First-principles data

Ti4RuPd (P4/mmm); MACE-MPA-0 (machine-learned potential); min. optical phonon freq. at Γ (imag. as negative): 91.68 cm-1
strontium yttrium ruthenate (Sr2YRuO6) (C2/m); DFT-r2SCAN; net magnetic moment μ: 0.30 μB per atom
Rh4Ni3PtGe4 (P-43m), at 6 GPa; vdW-DF-cx; D(E) averaged from about 0.4 eV below to about 0.4 eV above EF: 0.443 states/eV per atom
HgP2 (P63/mmc), +3% biaxial strain in (0001), no Poisson relaxation; HSE06+D3; average distance from each atom to its closest neighbor: 2.627 Å; shortest bond length from Hg to its first coordination sphere: 3.345 Å; distance from Hg to its farthest first-shell neighbor: 3.671 Å
WCu (Pmma), fixed WIr cell; DFT-r2SCAN; D(E) averaged from about 0.2 eV below to about 0.2 eV above EF: 0.621 states/eV per atom; mean Fermi velocity ⟨vF⟩: 4.549 10⁵ m/s
ordered In0.25Ga0.375Al0.375As (P3m1), P3m1-ordered, unlike-pair fraction 0%; PET-MAD-S 1.6+D3(BJ) (machine-learned potential); energy measured from that of the P3m1 ordering with an unlike-pair fraction of 20%: -1.669 meV atom⁻¹
HfFe4Al (F-43m), ferromagnetic alignment; DFT-PBEsol; net magnetic moment μ: 0.93 μB per atom
SrIrNi (Imma); DFT-r2SCAN; unit cell dimension a: 5.247 Å; lattice parameter b: 5.373 Å; c: 7.580 Å; mass density: 10.52 g/cm^3; average distance from each atom to its closest neighbor: 2.794 Å; shortest bond length from Ni to its first coordination sphere: 2.668 Å
ScB4As5 (I-4); GFN1-xTB (tight binding); C13: 116.8 GPa; C33: 242.2 GPa; C44: 27.01 GPa; Poisson's ratio (Hill): 0.396; polycrystalline longitudinal elastic wave velocity vl: 5.719 km s⁻¹; transverse sound velocity vt of the polycrystalline aggregate: 2.371 km s⁻¹
Ti2TaC (P63/mmc), at 15 GPa; DFT-r2SCAN; unit cell dimension a: 2.930 Å; c: 14.27 Å; mass density: 9.039 g/cm^3; average distance from each atom to its closest neighbor: 2.282 Å; shortest bond length from Ti to its first coordination sphere: 2.071 Å; distance from Ti to its farthest first-shell neighbor: 2.071 Å
IrSnTe4 (P2/m); HSE06+D3(BJ); average volume per atom: 25.3 Å³ per atom
LiNbO3-type zinc metastannate, under biaxial strain of -0.75% in the (11-20) plane; DFT-HSE06; calculated minimum direct band gap: 3.204 eV; elastic strain energy: 1.407 meV atom⁻¹; average in-plane stress (tensile positive): -2.430 GPa [experiment: unstrained ZnSnO3 (R3c): band gap = 3.4 eV]
Cd2SiGeO6 (R-3), R-3 order with 0% unlike pairs; DFT-HSE06; average volume per atom: 10.9 Å³ per atom
Co5Si (Cmmm), spin polarisation off; DFT-PBEsol; average volume per atom: 10.0 Å³ per atom
TiCuGa2 (Cmcm), fixed ScCuGa2 cell; r2SCAN+SOC; calculated band gap: 0.00 eV
TeSeO4 (Ima2); PET-OMAD-S (machine-learned potential); average volume per atom: 15.4 Å³ per atom [experiment: TeSeO4 (P1): volume = 15.14 Å³/atom (diffraction)]
potassium tetratitanate (K2Ti4O9) (C2/m), +2.4% strain applied along the [010] axis; SevenNet-l3i5 (machine-learned potential); elastic strain energy: 3.710 meV atom⁻¹; σ_uniaxial (tensile > 0): 3.596 GPa
C12H8N2S4 (P-1); r2SCAN+D3(BJ); bulk modulus: 16 GPa
1T-vanadium diselenide (P-3m1); rVV10; net magnetic moment μ: 0.26 μB per atom
GeSiC (P-3m1); r2SCAN+rVV10; average volume per atom: 14.8 Å³ per atom
Ru2NiAl3 (P4/mmm); DFT-PBEsol; calculated band gap: 0.00 eV
C18H12N4 (P-1), at 0.5 GPa; HSE06+D3(BJ) (remark: doubtful); harmonic mean of the directional hole effective masses: 0.685 m0
Sr2YScAu4Zn4 (C2/m); DFT-PBEsol; ΔHf: -0.61 eV per atom
Ba2PdNiSb2 (P-6m2); DFT-PBEsol; ΔHf: -0.75 eV per atom